Computed values

ordered Ba₀.₅Sr₀.₅F in R-3m, #166, on the lattice of BaCaF2 by HSE06 → calculated band gap 0.00 eV
TlPtAsO₆ in P312, #149 by HSE12 → calculated band gap 2.10 eV
ordered In₀.₇₅Ga₀.₂₅As₀.₇₅Sb₀.₂₅ in Amm2, #38 by HSE06 → calculated band gap 0.34 eV
W in Im-3m, #229, -0.5% uniaxial strain along [110] by HSE06 → calculated band gap 0.00 eV [experiment: unstrained W (Im-3m): band gap 0 eV (a metal, no gap)]
Gd2S2Te in P-3m1, on the lattice of Ac2S2Te by CAM-B3LYP → calculated band gap 4.79 eV
RuNi₄Al₅ in P4/mmm, #123, +1.5% uniaxial strain along [001] by OFR2 → calculated band gap 0.00 eV
TiNb4C4 in I4/m, +2% uniaxial strain along [110] by HSE03 → calculated band gap 0.00 eV
Ti4C3O in Cmmm by PBEsol → calculated band gap 0.00 eV
PbV2O6 in P-31m by LAK → calculated band gap 0.48 eV [experiment: PbV2O6 (Pnma): band gap 2.6 eV]
Al in Pa-3 by HSE12s → calculated band gap 0.00 eV [experiment: Al (Fm-3m): band gap 0 eV (a metal, no gap)]
TaTiNb₄Ge₄ in P4/m, #83 by PBEsol → calculated band gap 0.00 eV
Pb2Mg2SSe3 in P4mm, +3% biaxial strain in the (110) plane, other dimensions held by HSE06 → calculated band gap 1.42 eV